MgAg$_{2}$MnO$_{4}$ in P2/m, -2.25% (001) biaxial strain
functional: LDA
total magnetic moment per atom: 0.37 μB/atom

La$_{2}$PbSnO$_{6}$ in R3
functional: GGA-PBEsol
electron effective mass: 1.58 m0

Hf$_{2}$Nb$_{2}$WC$_{5}$ in R3m, 10% unlike-species pairs, R3m ordering
functional: GGA-PBEsol
calculated energy band gap: 0.00 eV

PtCo$_{4}$Ni$_{3}$ in Pmm2
functional: HSE06
remark: doubtful: the cells may be in different spin or electronic states, so their differences needn't come from the stated change
total magnetic moment per atom: 1.33 μB/atom

FePd$_{7}$ in Fm$\bar{3}$m, +1.5% (110) biaxial strain
functional: HSE06
calculated energy band gap: 0.00 eV

Nb3Ru2Mo2 in R-3m
functional: PET-OMAD-S (machine-learned potential)
formation energy per atom: -0.01 eV per atom

H$_{4}$Pb$_{2}$CuO$_{4}$Br$_{2}$ in P4mm
functional: HSE06
maximum local spin moment: 0.736 Bohr magnetons
median optical excitation energy: 9.467 eV

Pt2Li3 in I4/mmm
functional: OFR2
mean density of states in a window of roughly ±0.2 eV centred on E$_{F}$: 0.376 states/eV per atom

ordered W$_{0.75}$Mo$_{0.25}$N in Fmm2
functional: GGA-PBEsol
average volume per atom: 10.1 Å³ per atom

Ti$_{4}$PtGa in I422
functional: SevenNet-l3i5 (machine-learned potential)
average volume per atom: 17.0 Å³ per atom

C$_{24}$H$_{15}$F$_{6}$O$_{8}$PTe$_{8}$ in P$\bar{1}$
functional: ωB97X
remark: doubtful
calculated direct band gap: 3.449 eV

ZrNb$_{2}$Si$_{3}$Ge$_{3}$ in C2
functional: SOGGA11
calculated energy band gap: 0.00 eV

Zr4Pd5In in P4/mmm, +2% uniaxial strain along [110]
functional: r²SCAN
average volume per atom: 18.6 Å³ per atom

Y$_{2}$Ni$_{3}$SnGe$_{4}$ in P$\bar{4}$m2
functional: r2SCAN+rVV10
average volume per atom: 17.0 Å³ per atom

ScBi$_{2}$AlGaN$_{5}$ in Cm
functional: LDA
formation energy per atom: -0.50 eV per atom

ZnTe in R3m
functional: HSE06
Debye characteristic temperature from elastic data: 225.0 K
experiment: ZnTe (F-43m): Debye temperature = 220 K (from elastic constants, from measured elastic constants)